{"compound": "Co₂Mn₃F₁₀", "space_group": "C2/m, No. 12", "method": "r2SCAN+U", "volume [Å³/atom]": 13}
{"compound": "NaTl2CuCl5", "space_group": "C2/c", "method": "r2SCAN", "volume [Å³/atom]": 27}
{"compound": "AgNiF₆", "space_group": "P1̄, No. 2", "method": "r2SCAN+U", "volume [Å³/atom]": 12}
{"compound": "S₂O₃F₂", "space_group": "P1, No. 1", "method": "r2SCAN+D4", "volume [Å³/atom]": 15}
{"compound": "defect chalcopyrite CdGa₂S₄", "method": "r2SCAN+rVV10", "volume [Å³/atom]": 22, "experiment": "volume = 22.37 Å³/atom (diffraction)"}
{"compound": "BaMgTiO4", "space_group": "I-4", "method": "r2SCAN", "volume [Å³/atom]": 17}
{"compound": "Li₂CuGaP₂", "space_group": "P4̄m2, No. 115", "method": "r2SCAN+rVV10", "volume [Å³/atom]": 15}
{"compound": "CsMgSF", "space_group": "Cmcm, No. 63", "method": "HSE06", "volume [Å³/atom]": 26}
{"compound": "La₄Mg₂PdSi₃", "space_group": "Immm, No. 71", "method": "r2SCAN", "volume [Å³/atom]": 26}
{"compound": "SiO₂", "space_group": "I4̄m2, No. 119", "method": "r2SCAN", "volume [Å³/atom]": 16, "experiment": "SiO2 (P3221): volume = 12.56 Å³/atom (diffraction)"}
{"compound": "TiS", "space_group": "R3̄m, No. 166", "method": "r2SCAN", "volume [Å³/atom]": 16, "experiment": "TiS (P63/mmc): volume = 15.18 Å³/atom (diffraction)"}
{"compound": "CdI2-type VI₂", "space_group": "P3̄m1, No. 164", "method": "r2SCAN+rVV10", "volume [Å³/atom]": 32}
{"compound": "Rb2MgGeTe4", "space_group": "I-42m", "method": "r2SCAN+rVV10", "volume [Å³/atom]": 35}
{"compound": "florenskyite (TiFeP)", "method": "PBEsol", "volume [Å³/atom]": 12}
{"compound": "BaCuScSe3", "space_group": "Cmcm", "method": "vdW-DF3-opt2", "volume [Å³/atom]": 24}
{"compound": "ThPb", "space_group": "P2₁3, No. 198", "method": "PBE", "volume [Å³/atom]": 32, "experiment": "ThPb (I41/amd): volume = 29.15 Å³/atom (diffraction)"}